{"formula": "NbW4Mo", "sg": "C2/m", "case": "external pressure of 4 GPa", "xc": "r2SCAN", "lattice constant a [Å]": 9.504, "lattice constant b [Å]": 4.488, "lattice constant c [Å]": 5.479, "density [g/cm³]": 16.06, "mean distance to the nearest neighbour [Å]": 2.735, "shortest distance from Nb to its first shell of neighbours [Å]": 2.739}
{"formula": "cubic perovskite rubidium zinc fluoride", "expt.": "refractive index = 1.508 (powder, at 589 nm, grain immersion)", "xc": "HSE06+BSE", "binding energy of the lowest direct exciton [eV]": 1.141, "energy of the lowest bright exciton [eV]": 6.795, "refractive index at 589 nm with excitons": 1.553}
{"formula": "2Ha-tantalum diselenide", "case": "-1.6% [1-100] uniaxial strain", "expt.": "unstrained TaSe2 (P63/mmc): volume = 21.58 Å³/atom (diffraction)", "xc": "rev-vdW-DF2", "volume [Å³ per atom]": 22}
{"formula": "MgBeGe2As4", "sg": "I-4", "xc": "HISS", "mean electron effective mass [electron masses]": 0.22}
{"formula": "Ba3SSe2", "sg": "P-3m1", "xc": "PET-MAD-S 1.6 (machine-learned potential)", "remark": "without LO-TO splitting", "highest zone-center phonon frequency [cm⁻¹]": 213}
{"formula": "Cd5STe3Se", "sg": "P1", "xc": "WC", "remark": "doubtful: it includes the strain energy of another functional's geometry", "energy of mixing from Cd5STe4 and Cd5SSe4 in the I-4 structure [meV/atom]": 3.797}
{"formula": "AgBS2", "sg": "Cc", "case": "at 4 GPa", "xc": "PBEsol", "remark": "doubtful", "static dielectric constant": 10}
{"formula": "BeZn3S2Se2", "sg": "Pm", "xc": "PET-MAD-S 1.6 (machine-learned potential)", "lowest optical phonon at the zone centre (negative if imaginary) [cm⁻¹]": 58.71}
{"formula": "ZrNb3N4", "sg": "I4/mmm", "xc": "HSE06", "remark": "doubtful: it includes the strain energy of another functional's geometry", "formation energy [eV per atom]": -1.2}
{"formula": "CsZnSbCl6", "sg": "P312", "xc": "PET-OMat-S (machine-learned potential)", "bulk modulus [GPa]": 14}
{"formula": "Ti3SiN2", "sg": "P63/mmc", "xc": "HSE06", "remark": "doubtful: it includes the strain energy of another functional's geometry", "formation energy [eV per atom]": -1.5}
{"formula": "MoCu3", "sg": "Pmmn", "xc": "HSE06", "density of states within about 0.2 eV of the Fermi level [states/eV per atom]": 0.509}